First-principles data

MgCoGeO4 in Imma, +0.5% biaxial strain in the (010) plane
functional: HSE06
computed smallest direct gap: 3.576 eV
largest spin moment on one atom: 2.502 μB

BaCu2O2 in I4_1/amd
functional: rigid-ion Morse (force field)
remark: doubtful: it relaxed to a cell whose proportions differ from the given one's by over 8%
volume: 16.0 Å³/atom
lab value: volume = 16.48 Å³/atom (diffraction)

CsBrF in I4/mmm, (001)-plane biaxial strain: +1.5%
functional: PET-OMAD-S (machine-learned potential)
volume: 30.5 Å³/atom

WGeSi2O8 in Pmmm
functional: PET-OMat-S (machine-learned potential)
shear modulus (Hill average): 116.5 GPa
Young's modulus (Hill average): 297.7 GPa
Poisson's ratio (Hill average): 0.278
longitudinal speed of sound in a polycrystal: 7.741 km/s
transverse speed of sound in a polycrystal: 4.294 km/s
elastic Debye temperature: 668.8 K

W5Ge3 in P6_3/mcm, (0001)-plane biaxial strain: +2.25%
functional: PET-MAD-S 1.6 (machine-learned potential)
volume: 15.7 Å³/atom

ZnO in F-43m, -2% biaxial strain in the (111) plane
functional: PBEsol+D3(BJ)
lowest optical phonon at the zone centre (negative if imaginary): 420.6 cm⁻¹

3R-tungsten disulphide in R3m, at 4.5 gigapascals
functional: HSE06@PBE
computed band gap: 1.07 eV
lab value: WS2 (3R, R3m) at ambient pressure: optical gap = 2.07 eV

InAlO3 in R3c
functional: LDA
bulk modulus: 186 GPa

TaTiW2 in P2/m
functional: SevenNet-0 (machine-learned potential)
shear modulus (Hill average): 38.17 GPa
Young's modulus (Hill average): 108.1 GPa
Poisson's ratio (Hill average): 0.416
longitudinal speed of sound in a polycrystal: 4.225 km/s
transverse speed of sound in a polycrystal: 1.601 km/s
elastic Debye temperature: 211.9 K

anatase TiO2 in I41/amd, +1.2% biaxial strain in the (001) plane
functional: PET-OMAD-S (machine-learned potential)
energy relative to the unstrained cell: 2.805 meV/atom
mean in-plane stress, positive in tension: 3.366 GPa

WVS4, sheet, biaxially strained in plane by -1.5%
functional: r²SCAN
density of states within about 0.2 eV of the Fermi level: 0.472 states/eV per atom

Sr2PbO3 in Immm
functional: PBE
volume: 18.2 Å³/atom

Mo2ZrN3 in P-3m1, (0001)-plane biaxial strain: +1%
functional: PET-MAD-S 1.6 (machine-learned potential)
energy relative to the unstrained cell: 3.716 meV/atom
mean in-plane stress, positive in tension: 5.503 GPa

Sc2AlP3 in P-6m2
functional: LDA (VWN)
computed band gap: 0.00 eV

InGaS2, sheet, biaxially strained in plane by +2%
functional: r²SCAN
computed band gap: 1.94 eV

rock salt silver monofluoride
functional: rSCAN
remark: doubtful
density of states within about 0.2 eV of the Fermi level: 0.065 states/eV per atom